Simulation summary

The (0001) surface of LaZnPO (space group R-3m) was studied in DFT-r2SCAN, where its ionization potential (IP) equals 4.88 eV.
the (041) Sc2Cu5Ga3 surface (space group No. 36) was studied in DFT-r2SCAN, where its surface energy equals 1.56 J m-2.
Cd2SeS (space group No. 156) was studied in HSEsol, where its electronic contribution to the dielectric constant equals 5.67, its lowest zone-centre optical mode frequency equals 40 cm-1 and its wavenumber of the highest vibrational mode at the Brillouin zone center with TO–LO splitting equals 298 cm-1.
Sc2Fe12P7 (space group No. 174) (NM calculation) was studied in DFT-r2SCAN, where its atomic volume equals 11.2 Å³/atom.
Sr2YSbO6 (space group No. 225) was studied in DFT-HSE06, where its calculated direct band gap equals 5.50 eV.
LaCuIn (space group No. 189) was studied in r2SCAN+rVV10, where its density equals 7.59 g/cc, its energy above the convex hull of competing phases equals 3 meV atom⁻¹, its cohesive energy Ec equals 4.13 eV/atom and its DOS(EF) equals 0.55 per eV per atom.
Within DFT-r2SCAN, Mg5VO6 (space group No. 12) (temperature: 300) is found to have a four-phonon contribution to the total scattering rate of heat-carrying phonons at 300 K (BTE, r2SCAN) of 6.6 % and a Λ at κ_cum/κL = 0.5 (r2SCAN phonon BTE, 300 K) of 55.8 nm.
the (001) YMoC2 surface (space group No. 62) was studied in DFT-PBEsol, where its electron work function equals 4.53 eV.
Tl2SnO3 (space group No. 62) was studied in DFT-r2SCAN, where its ΔEf equals -1.29 eV/atom.
ZnCN2 (space group No. 166) was studied in DFT-r2SCAN, where its ΔEf equals -0.10 eV/atom.
Within r2SCAN0, monoclinic ScOF (space group No. 14) is found to have a calculated direct band gap of 7.72 eV and a density of 3.92 g/cc.
Within DFT-r2SCAN, Ca3Ni4Sn4 (space group No. 217) is found to have a maximum magnetic moment on an individual atom of 0.29 μ_B, a spontaneous magnetization of 0.07 T, an unsigned degree of spin polarisation at EF of 22 % and an energetic preference for ferromagnetism over the lowest-lying alternative ordering of 4 meV per magnetic atom.
Within DFT-r2SCAN, chalcopyrite ZnGeSb2 (space group No. 122) is found to have a ΔEf of -0.06 eV/atom.
Experimentally, Zn2GeO4 (R-3) has a highest zone-centre phonon of 802 cm⁻¹ (micro-Raman). Within DFT-HSE06, Zn2GeO4 (space group R-3) (remark: without LO-TO splitting) is found to have a top zone-centre optical mode of 807 cm-1.
Mg2HgTe3 (space group Cc) was studied in DFT-r2SCAN, where its atomic volume equals 34.3 Å³/atom.
Hg2PbGeP4 (space group I-4) was studied in Boltzmann equation in r2SCAN, where its fractional contribution of intermode tunnelling to κph at T = 300 K from the phonon Boltzmann equation in r2SCAN equals 3.53 % and its average phonon broadening relative to mode frequency at 300 K from the BTE with the r2SCAN functional equals 1.52 %.
Within phonons alone in r2SCAN, at 300 K, AcIr2Sn2 (space group P4/nmm) is found to have a r2SCAN electron mean free path at 300 K of 4.5 nm.
Al2SbAs (space group No. 122) was studied in HSEsol, where its calculated direct band gap equals 1.74 eV, its calculated Eg^SOC equals 1.59 eV, its density equals 4.09 g/cc and its energy above the convex hull of competing phases equals 17 meV atom⁻¹.
Within DFT-r2SCAN, Ca4GeN4 (space group No. 15) is found to have an atomic volume of 15.5 Å³/atom.
K2ThS3 (space group No. 12) was studied in DFT-r2SCAN, where its ΔEf equals -1.99 eV/atom.
Within DFT-r2SCAN, RaGe7N10 (space group No. 7) is found to have a compression modulus of 133 GPa.
Within r2SCAN+rVV10, Mg2Al2S5 (space group P-3m1) is found to have a lattice thermal conductivity along the most conductive direction at 300 K (BTE, r2SCAN) of 15.38 W/(m·K).
zircon (ZrSiO4) was studied in an optimally tuned hybrid (PBE-based), where its tuned fraction of short-range exact exchange equals 30.7 % and its second central moment of the Wannier function used in the tuning procedure equals 1.00 Å².
Within time-dependent LDA, Ba2CaIrO6 (space group No. 225) is found to have a main peak position of the TDDFT energy-loss function of 26.4 eV.